Computed values

Formula	Space group	System	Method	Remark	Cell volume per atom [A^3/atom]	measured
HfW₄Si₃C₈	P3m1	-	SevenNet-0 (machine-learned potential)	-	12.3	-
Tl₂Ni₃Se₄	Fmmm	-	DFT-r2SCAN	-	22.6	-
FePd	R3̄m	-	rMS-RPBEl	-	13.7	-
C₂N₂Te₃	Pnma	biaxial ε_∥ = +3.6%, (100) plane	rVV10	-	26.5	-
GeSi2O6	C222	-	rigid-ion Morse (force field)	-	14.9	-
V₅W₃Pd₄	Imm2	-	PET-OMat-S (machine-learned potential)	-	14.8	-
Ba6ZrO8	Fm-3m	-	r2SCANh	-	20.7	-
Cd₄ZnSeTe₄	R3m	-	DFT-PBEsol	-	31.7	-
Ti₃O	P3̄1c	-	DFT-r2SCAN	-	13.6	volume = 13.72 Å³/atom (diffraction)
SnGe₂SeTe₂	P3̄m1	biaxial ε_∥ = +3%, (112̄0) plane	PET-MAD-S 1.6 (machine-learned potential)	-	28.1	-
BaSr₂CaSn₂Ti₂O₁₂	R3m	-	rigid-ion Morse (force field)	-	12.8	-
SrAuS₂	R3̄m	-	DFT-r2SCAN	doubtful: the cell's symmetry or starting geometry may have kept it from a lower structure	33.1	-
Heusler Co2FeIn	Fm-3m	-	DFT (LDA)	-	12.3	volume = 11.67 Å³/atom (diffraction)
GdNiBi₂	P4/nmm	-	PET-OMat-S (machine-learned potential)	-	24.7	-
InGa₂NAsP	Cm	-	DFT-r2SCAN	-	19.4	-
Ti₃MoCo₄	R3̄m	-	DFT-r2SCAN	-	13.4	-